First-principles data

GGA-PBEsol gives Pt5NiGeSi2 in I-4m2 an atomic volume of 15.2 Å³ per atom.
GGA-PBEsol predicts that GdScGe in I4/mmm has an atomic volume of 22.8 Å³ per atom.
MACE-MPA-0 (machine-learned potential) predicts that Mg2Ge2S3Te3 in Cm (remark: doubtful: it relaxed to a cell whose proportions differ from the given one's by over 8%) has an atomic volume of 26.4 Å³ per atom.
rVV10 predicts that PdNb2Se2S4 in C2/m has an atomic volume of 20.9 Å³ per atom.
HSEsol gives BaCaRh6Ge4 in P6/mmm an atomic volume of 17.1 Å³ per atom.
MACE-MPA-0 (machine-learned potential) predicts that Ag2CdO4 in I41/a has an atomic volume of 13.0 Å³ per atom.
GGA-PBEsol gives LuTaN2O in Fmmm an atomic volume of 11.9 Å³ per atom.
GGA-PBEsol gives Pb2CN2Br2 in C2/m an atomic volume of 22.5 Å³ per atom.
HSE gives V5W3Pd4 in I4mm an atomic volume of 14.4 Å³ per atom.
GGA-PBEsol gives Mg3ZnS2Se2 in Pm an atomic volume of 23.3 Å³ per atom.
SevenNet-0 (machine-learned potential) predicts that bcc Ta has an atomic volume of 18.3 Å³ per atom. As measured, it has a volume of 18.01 Å³/atom (diffraction).
MACE-MPA-0 (machine-learned potential) predicts that IrRhNi2Al4 in R-3m has an atomic volume of 13.0 Å³ per atom.
r²SCAN gives Ti6AlGaC in F-43m an atomic volume of 15.4 Å³ per atom.
r²SCAN predicts that Nb2CSb in R-3m has an atomic volume of 16.2 Å³ per atom.
SevenNet-l3i5 (machine-learned potential) predicts that tetragonal YNbO4 has an atomic volume of 12.9 Å³ per atom. As measured, YNbO4 (C2/c) has a volume of 12.22 Å³/atom (diffraction).
PET-OMat-S (machine-learned potential) predicts that Pb3ZnSTe3 in Amm2 has an atomic volume of 33.3 Å³ per atom.
r²SCAN gives Pd4Cd2Ag3 in Immm an atomic volume of 16.7 Å³ per atom.
GGA-PBEsol gives Y8TeSeS8 in P-1 an atomic volume of 24.1 Å³ per atom.
r2SCAN+rVV10 gives CaY2Ru in P4/mmm an atomic volume of 28.2 Å³ per atom.
r2SCAN+D3(BJ) predicts that NbSn2PtTe4Se4 in P2/m has an atomic volume of 27.5 Å³ per atom.
r²SCAN gives Ga4BP5 in R3m an atomic volume of 18.5 Å³ per atom.
r²SCAN gives Ca2MnTaO6 in P21/m an atomic volume of 11.8 Å³ per atom.
GGA-PBEsol gives La4YIn5 in P4/mmm an atomic volume of 28.7 Å³ per atom.
GGA-PBEsol gives Zr2Ti2As4TeSe3 in C2 an atomic volume of 19.2 Å³ per atom.